InGa2AlSe6 (Cm, monoclinic) was studied in SevenNet-0 (machine-learned potential) (remark: doubtful: it relaxed to a cell whose proportions differ from the given one's by over 8%), where its E_f equals -0.59 eV per atom.

Within PBEsol, beta-LiPb (Pm-3m, cubic) is found to have a unit-cell parameter a of 3.504 Å, a calculated density of 8.262 g/cm³, a mean distance to the closest neighbouring atom of 3.035 Å, a d_min(Li–first shell) of 3.035 Å and a longest Li bond length in the first coordination shell of 3.035 Å. As measured, it has a = 3.529 Å (CsCl (B2) type, powder, X-ray diffraction).

Within PBE, GeSi9C2 (P3m1, trigonal) (biaxial ε∥ = +0.75%, (0001) plane) is found to have an average volume per atom of 17.8 A^3/atom.

Within PBE, AuGaOS (P3m1, trigonal) (lattice parameters set to AgGaOS values) (remark: doubtful) is found to have a mean magnitude of the group velocity on the Fermi surface of 2.258 10⁵ m/s.

Pt2GeSi (P21/m, monoclinic) was studied in MACE-MPA-0 (machine-learned potential), where its average volume per atom equals 15.9 A^3/atom.

smithsonite (ZnCO3) (biaxial ε∥ = +1.5%, (0001) plane) was studied in PBEsol, where its average volume per atom equals 9.5 A^3/atom. In the lab, unstrained ZnCO3 (R-3c) shows a volume of 9.39 Å³/atom (diffraction).

YLiH2F2 (R3m, rhombohedral) was studied in optB88-vdW, where its computed lowest direct bandgap equals 3.523 eV.

Within MACE-MPA-0 (machine-learned potential), Pb4Cd2Se4TeS (Amm2, orthorhombic) is found to have an E_f of -0.47 eV per atom.

KNaNiF4 (I4mm) was studied in vdW-DF-cx, where its maximum spin magnetic moment on a single atom equals 1.678 Bohr magnetons.

A 2D slab of Sb4SeTe5 (both in-plane lattice constants changed by +1%) was studied in PBE0@PBE, where its valence band maximum below the vacuum level equals 5.55 eV.

Within PBE, LiCu2P2 (I4/mmm) (+2.4% uniaxial strain along [001]) (remark: doubtful) is found to have a mean transverse strain ε_trans of -0.884 %.

Cd3ZnS2Se2 (Cmm2, orthorhombic) was studied in r2SCAN+D3(BJ), where its CBM effective mass equals 0.13 m_e.